A15 Nb<sub>3</sub>Au was studied in SCAN, where its average volume per atom equals 18 Å^3/atom. When it is measured, the volume is 17.73 Å³/atom (diffraction).
Within r2SCAN, CsTbCdSe<sub>3</sub> in Cmcm, #63 is found to have an average volume per atom of 32 Å^3/atom. Experimentally, CsTbCdSe3 (Cmcm) has a volume of 31.23 Å³/atom (153 K, diffraction).
Within PBE+U, manganese(II) aluminate spinel in Fd-3m, #227 is found to have an average volume per atom of 10 Å^3/atom.
CeMoO4Cl in Pc was studied in optB86b-vdW, where its average volume per atom equals 15 Å^3/atom. In experiments on it, the volume is 15.71 Å³/atom (297 K, diffraction).
cubic calcium titanium trioxide in Pm-3m, #221 was studied in r2SCAN, where its average volume per atom equals 11 Å^3/atom. When CaTiO3 (Pnma) is measured, the volume is 11.17 Å³/atom (298 K, diffraction).
Within B3LYP, Ti<sub>2</sub>GaN MAX phase is found to have an average volume per atom of 13 Å^3/atom.
Within PBEsol, hauerite (MnS2) in Pa-3 is found to have an average volume per atom of 13 Å^3/atom. In the lab, MnS2 (Pa-3) shows a volume of 18.76 Å³/atom (diffraction).
CsGdHgSe<sub>3</sub> in Cmcm, #63 was studied in r2SCAN, where its average volume per atom equals 32 Å^3/atom. When it is measured, the volume is 30.58 Å³/atom (153 K, diffraction).